First-principles data

When bulk Janus 3R-MoSSe is calculated with GFN1-xTB (tight binding) (remark: doubtful: it relaxed to a cell whose proportions differ from the given one's by over 8%), the average volume per atom is 19 Å³ per atom.

When ZrReSe4 (P-6m2) (+1.6% uniaxial strain along [11-20]) is calculated with PBE+D3(BJ), the average volume per atom is 22 Å³ per atom.

When cubic TiZr3C4 (Pm-3m) is calculated with DFT-PBEsol, the average volume per atom is 12 Å³ per atom.

We ran revTPSS on orthorhombic Sn4Pt (Ccce) and found that its average volume per atom is 23 Å³ per atom. Experimentally, it has a volume of 23.39 Å³/atom (diffraction).

When rhombohedral distrontium nitride (R-3m) (+1% uniaxial deformation along [0001]) is calculated with PET-OMAD-S (machine-learned potential), the average volume per atom is 31 Å³ per atom.

We ran BLYP on hexagonal BiCu2Sb (P-6m2) (biaxially strained by -2% in the (0001) plane) and found that its average volume per atom is 22 Å³ per atom.

We ran GFN1-xTB (tight binding) on 4H-carbon and found that its average volume per atom is 6 Å³ per atom. When C (Fd-3m) is measured, the volume is 5.67 Å³/atom (diffraction).

We ran GFN1-xTB (tight binding) on CuAu-ordered Ga2PAs (P-4m2) and found that its average volume per atom is 23 Å³ per atom.

When orthorhombic SnSi2O6 (C222) (under 4 GPa) is calculated with rigid-ion Morse (force field), the average volume per atom is 16 Å³ per atom.

We ran WC on NaLiTe2 (P3m1) and found that its average volume per atom is 28 Å³ per atom.

When monoclinic Sn2NiCu4Ag (Pm) (biaxially strained by -0.8% in the (010) plane) is calculated with DFT (r2SCAN), the average volume per atom is 14 Å³ per atom.

When orthorhombic thallium(I) metavanadate (Pbcm) is calculated with PBE+U, the average volume per atom is 18 Å³ per atom.

We ran GFN1-xTB (tight binding) on zincblende SiGe (biaxially strained by +1% in the (001) plane) and found that its average volume per atom is 23 Å³ per atom.

We ran BLYP on Pd5NiGeSi2 (Amm2) and found that its average volume per atom is 15 Å³ per atom.

When tetragonal AlGaSb2 (P-4m2) is calculated with rSCAN, the average volume per atom is 29 Å³ per atom.

When tetragonal Al2GaP3 (I-4m2) (biaxially strained by +2% in the (100) plane) is calculated with DFT (LDA), the average volume per atom is 21 Å³ per atom.